Calculated properties

Compound	Symmetry	Case	Method	Remark	Result	lab value
rhombohedral NiCO3	R-3c, no. 167	-	DFT (PBEsol)	not the ground state	orientationally averaged effective hole mass (harmonic average) 1.942 m_e; maximum spin magnetic moment on a single atom 1.590 Bohr magnetons	ordered moment 1.9 μB (for Ni, at 4.5 K, by neutron diffraction, on a powder)
CuGaSnSe4	I-4	-	DFT (PBEsol)	-	orientationally averaged effective hole mass (harmonic average) 0.151 m_e	-
Sr2AlNbO6	Fm-3m	+1.5% biaxial strain in the (111) plane	r2SCAN+rVV10	doubtful: the result may have an error that comes from the set-up or the analysis	orientationally averaged effective hole mass (harmonic average) 1.248 m_e	-
MgHg2ZnTe4	P3m1	-	mTASK	-	orientationally averaged effective hole mass (harmonic average) 0.211 m_e	-